{"compound": "B2 TiAu", "space_group": "Pm-3m", "method": "GGA-PBEsol", "DOS within ~0.2 eV of EF [states/eV per atom]": 1.420, "⟨vF⟩ [10⁵ m/s]": 2.738, "spin polarization around the Fermi energy [%]": 25.19, "maximum local spin moment [μ_B]": 0.513, "expt.": "TiAu (orthorhombic Pmma): ordered moment 0.15 μB (for Ti, neutron diffraction)"}
{"compound": "Hf4MoNb4", "space_group": "I4/mmm", "system": "+2.4% [100] uniaxial strain", "method": "SCAN", "DOS within ~0.2 eV of EF [states/eV per atom]": 1.405}
{"compound": "C2GaNb4", "space_group": "R-3m", "method": "HSE", "DOS within ~0.2 eV of EF [states/eV per atom]": 0.351}
{"compound": "Ta2V", "space_group": "I4/mmm", "method": "HSE12", "DOS within ~0.2 eV of EF [states/eV per atom]": 1.060, "⟨vF⟩ [10⁵ m/s]": 5.190, "VRH shear modulus G [GPa]": 28.93, "Hill-averaged Young's modulus [GPa]": 82.84, "elastic stiffness coefficient c11 [GPa]": 303.7, "elastic stiffness coefficient c12 [GPa]": 133.9}